First-principles data

We ran PET-OMAD-S (machine-learned potential) on the (10-10) face of MoN in P63/mmc (12.4 Å film) and found that its surface energy γ is 1.85 J/m^2.
We ran DFT-PBE on cubic Cs3Sb in Fm-3m and found that its calculated bandgap energy is 0.60 eV. In experiments on Cs3Sb (Fm-3m), the band gap is 1.6 eV (DO3).
We ran DFT-PBEsol on the point defect Al_Sn in ordered MgSn0.5Si0.5N2 in I-4 (1 in 4) (remark: doubtful) and found that its substitution energy E_sub is -1.03 eV.
We ran DFT-PBE on the (110) face of orthorhombic tridymite (SiO2) in C2221 (4.4 Å film) and found that its calculated bandgap energy is 5.37 eV. As measured, bulk SiO2 (quartz, P3121) has a band gap of 9.0 eV (approximate).
We ran HSE06@PBE on the (010) face of Ta2O5 in Cmmm (19.5 Å film) and found that its E_vac − E_VBM is 6.83 eV.
When Pb3CdSn2Te4Se2 in Cmmm is calculated with DFT (LDA), the calculated bandgap energy is 0.00 eV.
When the (11-20) face of AlBAs2 in R3m (3.7 Å film) is calculated with DFT-PBE, the electron affinity (EA) is 4.00 eV.
We ran DFT (LDA) on BiSb7Te12 in R3m and found that its V/N is 31.2 Å³/atom.
When MnFeCo in Fmm2 is calculated with DFT-PBEsol, the lattice constant a is 2.731 angstrom, the length of lattice vector b is 3.952 angstrom, the c-axis length is 11.93 angstrom, the density ρ is 8.755 g/cc, the average nearest-neighbor distance is 2.402 angstrom and the shortest interatomic distance d_min is 2.402 angstrom.
When Ag5Cl3IBr in Imm2 is calculated with GFN1-xTB (tight binding), the electron effective mass m* is 0.60 m0.
We ran SevenNet-l3i5 (machine-learned potential) on the (001) face of diamond cubic Si in Fd-3m (5.5 Å film, hydrogen-capped) and found that its surface formation energy with respect to the bulk and H2 molecules is 0.453 J/m^2.
When the neutral point defect V_Ge (next to 4 Ge) in GeSi2 in P3m1 (36-atom cell, Ge-rich) is calculated with DFT-PBE (remark: doubtful: it includes the strain energy of another functional's geometry), the defect formation energy is 1.42 eV.
We ran r²SCAN+rVV10 on the neutral point defect V_Si (next to 6 Ni and 2 Si) in ordered NiGe0.25Si0.75 in Pm (32-atom cell) and found that its electronic density of states near the Fermi level (within about 0.4 eV) is 0.303 states/eV per atom.
We ran DFT-r2SCAN on the neutral point defect V_Bi in Pt3Bi2S2 in I213 (28-atom cell, from the pure elements) (remark: doubtful: it includes the strain energy of another functional's geometry) and found that its defect formation energy is 1.35 eV.
When the (100) face of alpha-cristobalite GeO2 (5.0 Å film) is calculated with DFT-PBEsol, the surface energy γ is 0.50 J/m^2.
We ran DFT-PBE on Te4Se5 in P1 and found that its Se–neighbour distance averaged over the 2 closest atoms is 2.598 angstrom.
We ran DFT-PBEsol on a (10-10)-oriented film of CrFe2 (about 10 Å thick ({211} on the underlying cubic axes), with Mn for the outermost Fe) (remark: doubtful) and found that its average nearest-neighbor distance is 2.398 angstrom, its thickness between the outermost atoms is 9.068 angstrom and its shortest interatomic distance between a substituted site and the remainder of the film is 2.394 angstrom.
We ran DFT-HSE06 on a 2D form of NiBr2 and found that its calculated widest DOS gap near the Fermi level EF is 3.388 eV, its calculated energy of the lowest unoccupied state relative to the highest occupied state is 3.388 eV and its maximum local spin moment is 1.597 Bohr magnetons.
We ran DFT (LDA) on the point defect Bi_Hf in ordered Ti0.5Hf0.5Se2 in P-3m1 (1 in 4) and found that its electronic density of states near the Fermi level (within about 0.4 eV) is 0.398 states/eV per atom.
We ran DFT-r2SCAN on Ba2SrPt3Sb3 in R32 and found that its electronic density of states near the Fermi level (within about 0.2 eV) is 0.523 states/eV per atom.
When LaYO3 in P3m1 is calculated with DFT-PBE, the lattice constant a is 3.812 angstrom, the c-axis length is 6.047 angstrom, the density ρ is 6.018 g/cc, the average nearest-neighbor distance is 2.333 angstrom and the La–neighbour distance averaged over the 7 closest atoms is 2.499 angstrom.
We ran DFT-r2SCAN on PdSe in P-3m1 and found that its lattice constant a is 3.832 angstrom and its c-axis length is 5.794 angstrom.
We ran rev-vdW-DF2 on the neutral point defect F_i in TiMoS2Se2 in P3m1 (24-atom cell, from the pure elements) and found that its defect formation energy is -2.47 eV.
When the neutral point defect Cu_Ag in Mg2Cu3Ag in R-3m (24-atom cell, from the pure elements) is calculated with SevenNet-l3i5 (machine-learned potential), the defect formation energy is -0.11 eV.
We ran PET-OMAD-S (machine-learned potential) on NaCl-type SnSe and found that its bulk modulus B0 is 57 GPa. As measured, SnSe (GeS-type orthorhombic (Phase I), Pnma) has a bulk modulus of 39.8 GPa (powder, 300 K, EOS fit to synchrotron XRD P-V data).
We ran DFT-PBEsol on the (11-20) face of ZrNbCN in P3m1 (7.8 Å film) and found that its surface energy γ is 3.27 J/m^2.
When ordered Al0.625In0.125Ga0.25Te0.375Se0.625 in Pm is calculated with r²SCAN+D3(BJ), the density ρ is 4.364 g/cc, the average nearest-neighbor distance is 2.501 angstrom, the lattice constant a is 6.769 angstrom, the length of lattice vector b is 3.909 angstrom, the lattice parameter β (conventional cell) is 90.01 deg and the In–neighbour distance averaged over the 4 closest atoms is 2.662 angstrom.
When a (0001) film of MgTiO3 (about 9 Å thick) is calculated with DFT-PBE, the electron affinity (EA) is 2.02 eV.
We ran MACE-MPA-0 (machine-learned potential) on the neutral point defect V_N (site 2 of 3) in ordered Hf0.6Zr0.4N in Immm (30-atom cell, from the pure elements) and found that its defect formation energy is 3.15 eV.
When Sc3AlIn2N6 in Cm is calculated with optB86b-vdW, the electron effective mass m* is 0.51 m0.
When a (001)-oriented film of AuCu5 (about 13 Å thick ({111} on the underlying cubic axes), with Mg for the outermost Cu) is calculated with DFT-PBE, the average nearest-neighbor distance is 2.603 angstrom, the thickness between the outermost atoms is 13.46 angstrom and the shortest interatomic distance between a substituted site and the remainder of the film is 2.702 angstrom.
We ran PBE+D3(BJ) on a neutral As vacancy in gray As in R-3m (32-atom cell) and found that its average outward breathing displacement of the defect's nearest neighbours is -0.173 angstrom and its maximum host-atom displacement is 0.173 angstrom.